crystal  space group  system  method  remark  volume [Å³ per atom]  measured
Ag4AuIn3  P2/m  -  PBEsol  -  18.7  -
SrCaN4  C2  at p = 8 GPa  PBEsol  -  12.5  -
ScPt2Ga  Cmcm  -  MACE-MPA-0 (machine-learned potential)  -  16.9  -
manganese aluminum boride MAB phase  -  under uniaxial strain of +1% in the [001] direction  HSE06  -  8.9  unstrained Mn2AlB2 (Cmmm): volume 9.35 Å³/atom (diffraction)
Hf2Ir3Ni3  Pmmm  -  r2SCAN  -  14.1  -
Cs2PdF3Br  Amm2  -  r2SCAN  -  26.0  -
Na2SeS  P63mc  +1.6% biaxial strain in the (10-10) plane  r2SCAN  -  23.9  -
Cs2PbZn2S4  C2/m  -  r2SCAN  -  27.9  -
TiBiO3  Pm-3m  -  PBEsol  -  12.0  -
Al3GaSe6  Cm  (001) in-plane biaxial strain of +1.5%  HSE06  -  28.7  -
rutile TaO2  P42/mnm  -  PBEsol  -  11.7  TaO2 (I41/a): volume 11.31 Å³/atom (diffraction)
Sr3LaTa2Fe2O12  P1  spins ferromagnetic  r2SCAN  -  12.7  -
Cu2ZnGeSTe3  Amm2  at 1.5 GPa  PBEsol  -  23.8  -
Ga4Fe4N  I4/mmm  -  MACE-MPA-0 (machine-learned potential)  -  12.3  -
Cu7Si2  P-3m1  -  MACE-MPA-0 (machine-learned potential)  -  12.0  -
LuCoNiAs2  P4/nmm  -  MACE-MPA-0 (machine-learned potential)  -  15.5  -
Ti2HfMoC4  C2/m  -  r²SCAN+D3(BJ)  -  10.6  -
HfSiGe2O8  P-1  P-1 order with 50% unlike pairs  r2SCAN  -  9.7  -
Sc4RhCo2Hg  R-3m  (0001) in-plane biaxial strain of +1.2%  r2SCAN  doubtful  17.9  -
CoNi5Si3  I-4m2  -  PBEsol  -  12.0  -
MgHg2Be2Te5  I-4m2  -  PBEsol  -  28.9  -
Cs2NpBr6  Fm-3m  -  MS-PBEl  doubtful: the cells may be in different spin or electronic states, so their differences needn't come from the stated change  44.2  -
C3H12GaN  R3m  at p = 8 GPa  PET-MAD-S 1.6+D3(BJ) (machine-learned potential)  -  6.8  C3H12GaN (R3m) at ambient pressure: volume 9.78 Å³/atom (150 K, diffraction)
NpTe2  P4/nmm  -  PBEsol  -  27.3  -